Benchmark for olivine LiMgPO4

### Volume
| source | value | notes |
|---|---|---|
| DFT-HSE06 | 10.01 Å³/atom | calculated |
| PET-OMat-S (machine-learned potential) | 10.32 Å³/atom | calculated |
| PBE0 | 10 Å³/atom | calculated |
| B3LYP | 10.2 Å³/atom | calculated |
| r²SCAN+D4 | 9.85 Å³/atom | calculated |
| HSEsol | 9.78 Å³/atom | calculated |
| DFT-r2SCAN | 9.96 Å³/atom | calculated |
| r²SCAN+rVV10 | 9.85 Å³/atom | calculated |
| DFT-PBEsol | 9.986 Å³/atom | calculated |
| DFT-PBE | 10.36 Å³/atom | calculated |
| DFT (LDA) | 9.58 Å³/atom | calculated |
| r²SCANh | 9.89 Å³/atom | calculated |
| PBE+D3 | 9.99 Å³/atom | calculated |
| revPBE+D3 | 9.94 Å³/atom | calculated |
| experiment | 10.05 Å³/atom | diffraction |

### Lattice thermal conductivity at 300 K
| source | value | notes |
|---|---|---|
| DFT-r2SCAN | 5.4 W/(m K) | calculated |
| Boltzmann equation in r²SCAN | 5.3 W/(m K) | calculated |
| experiment | 7.1 W/(m K) | thermal conductivity, ceramic, sintered at 950 °C |

### Static dielectric constant
| source | value | notes |
|---|---|---|
| DFT-r2SCAN | 7.13 | calculated |
| RPBE | 8.97 | calculated |
| revPBE+D3 | 7.11 | calculated |
| r²SCAN+D3 | 6.86 | calculated |
| DFT (LDA) | 7.14 | calculated |
| r²SCAN+rVV10 | 6.91 | calculated |
| DFT-PBE | 8.17 | calculated |
| BLYP | 9.03 | calculated |
| DFT-HSE06 | 7.58 | calculated |
| PBE0 | 7.52 | calculated |
| PBE+D3 | 7.39 | calculated |
| B3LYP | 8.21 | calculated |
| DFT-PBEsol | 7.52 | calculated |
| r²SCANh | 7.04 | calculated |
| experiment | 6.4 | ceramic, sintered at 950 C for 2 h |